orthorhombic KO3Cl in Pnma, No. 62, (100) facet, 20.7 Å thick film | HSE06@PBE | computed Eg^dir: 7.027 eV [expt.: bulk KO3Cl (P21/m): band gap 8.0 eV (reflection and photoemission yield spectra)]
Y3Ti3Al2C2 in P4mm, neutral Ti interstitial, 30-atom cell | PBE | electronic density of states near the Fermi level (within about 0.4 eV): 0.786 states/eV per atom
scheelite-type NaO4I in I41/a, (001) surface, 8.5 Å film | HSEsol | computed electronic band gap: 4.15 eV
Pd in Fm-3m, (111) surface, 13.4 Å film | PBEsol | ⟨dNN⟩: 2.734 Å | slab thickness d between the centres of the outermost atoms: 11.18 Å | separation of the closest pair of atoms: 2.732 Å
orthorhombic Ta2NbSi6 in C222, No. 21 | r2SCAN | electronic density of states near the Fermi level (within about 0.4 eV): 0.289 states/eV per atom
orthorhombic HfSn3Si2Ge2O16 in Pmm2, No. 25 | PBEsol | enthalpy of formation: -2.17 eV/atom
GaSBr, two-dimensional (2D) nanosheet | HSE06 | electron affinity (EA): 4.55 eV
ordered Cd0.5Zn0.5O, (11-20)-oriented film, ≈8-Å-thick layer with the outermost Cd substituted by Sn, indices in the ordered crystal's lattice basis | HSE06@PBE | electron affinity (EA): 3.98 eV
LaAl3, (0001)-oriented film, approximately 9 Å thick | LDA (remark: doubtful) | electronic density of states near the Fermi level (within about 0.2 eV): 0.565 states/eV per atom
orthorhombic Zr2HfSiO8 in Cmm2, No. 35, neutral point defect V_O (site 2 of 4), supercell of 24 atoms | PBE | computed largest spacing between adjacent energy levels near the Fermi level: 1.290 eV | computed ε(lowest unoccupied) − ε(highest occupied): 0.214 eV
HfZrCl8 in P2 | LDA | volume: 24.3 A^3/atom
InAlSb2 in R3m, (11-20) surface, 4.5 Å film | HSE06@PBE | computed electronic band gap: 1.75 eV
Ti2AgCu in P4mm, (110) surface, 4.5 Å film | EAM (force field) | E_surf: 1.33 J/m^2
monoclinic TiW3 in C2/m, No. 12 | r2SCAN | separation of the closest pair of atoms: 2.696 Å
tetragonal PtNiSi2 in P4mm, No. 99, (110) facet, 9.2 Å thick film | LDA | E_surf: 0.98 J/m^2
monoclinic Sn2Si5C5 in Cm, No. 8 | PBEsol | electronic density of states near the Fermi level (within about 0.4 eV): 0.186 states/eV per atom
w-BN in P63mc, No. 186, (11-20) facet, 3.8 Å thick film | HSE06@PBE | computed electronic band gap: 3.58 eV [expt.: bulk BN (hexagonal, P63/mmc): band gap 6.4 eV (approximate)]
orthorhombic In3PSb2 in Imm2, No. 44, (010) facet, 13.4 Å thick film | HSEsol | electron affinity (EA): 4.03 eV
rhombohedral Li2Co3NbO8 in R-3m, No. 166, neutral point defect O_i, pure-element reservoirs, 28-atom supercell | PBE (remark: doubtful: it includes the strain energy of another functional's geometry) | energy of formation: 1.72 eV
BaZnAsF in P4/nmm, (100) surface, 6.3 Å film | PBEsol | E_surf: 0.68 J/m^2
trigonal InGaAlP3 in P3m1, No. 156, point defect Si_Ga, 1 in every 4 substituted | HSEsol | computed ε(lowest unoccupied) − ε(highest occupied): 0.000 eV
rhombohedral Y3In2N5 in R-3m, No. 166, (11-20) facet, 5.2 Å thick film | HSE06 | computed Eg^dir: 0.775 eV
monoclinic ordered W0.5Mo0.5O3 in Pm, No. 6 | PBE (remark: doubtful: it includes the strain energy of another functional's geometry) | enthalpy of formation: -1.99 eV/atom
trigonal ordered Hg0.375Zn0.625S in P3m1, No. 156 | HSE06@PBE | computed largest spacing between adjacent energy levels near the Fermi level: 1.424 eV | computed ε(lowest unoccupied) − ε(highest occupied): 1.424 eV
cubic Rb2SbBr6 in Fm-3m, No. 225, neutral point defect Br_i, supercell of 36 atoms | RPBE (remark: doubtful) | electronic density of states near the Fermi level (within about 0.4 eV): 0.225 states/eV per atom
trigonal Zr3CN2 in P-3m1, No. 164, point defect Sc_Zr (next to 6 N), 1 in every 12 substituted | MACE-MPA-0 (machine-learned potential) | substitution energy E_sub: -0.60 eV
Zn3Ti2Ge3 in C2/m, Li substituting for Zn (next to 6 Ge, 4 Ti and 2 Zn), 1 in 9 | LDA (remark: doubtful: it includes the strain energy of another functional's geometry) | substitution energy E_sub: -0.10 eV
orthorhombic NaTaO3 in Pnma, No. 62, (001) facet, 10.9 Å thick film | PBEsol | ⟨dNN⟩: 1.993 Å | slab thickness d between the centres of the outermost atoms: 10.27 Å | separation of the closest pair of atoms: 1.807 Å
trigonal Ta2HfNbCo6Ga2 in P3m1, No. 156 | r2SCAN (remark: doubtful: it includes the strain energy of another functional's geometry) | enthalpy of formation: -0.21 eV/atom
hexagonal CaCuP in P63/mmc, No. 194, point defect Mg_Cu, 1 in every 8 substituted | PET-MAD-S 1.6 (machine-learned potential) | substitution energy E_sub: 0.58 eV
tetragonal Cu2TlTe2 in I4/mmm, No. 139, (101) facet, 7.8 Å thick film | PBE | electron work function: 5.02 eV
orthorhombic HfSiO4 in Cmmm, No. 65, (010) facet, 9.8 Å thick film | PBEsol | ⟨dNN⟩: 1.860 Å | slab thickness d between the centres of the outermost atoms: 8.915 Å | separation of the closest pair of atoms: 1.737 Å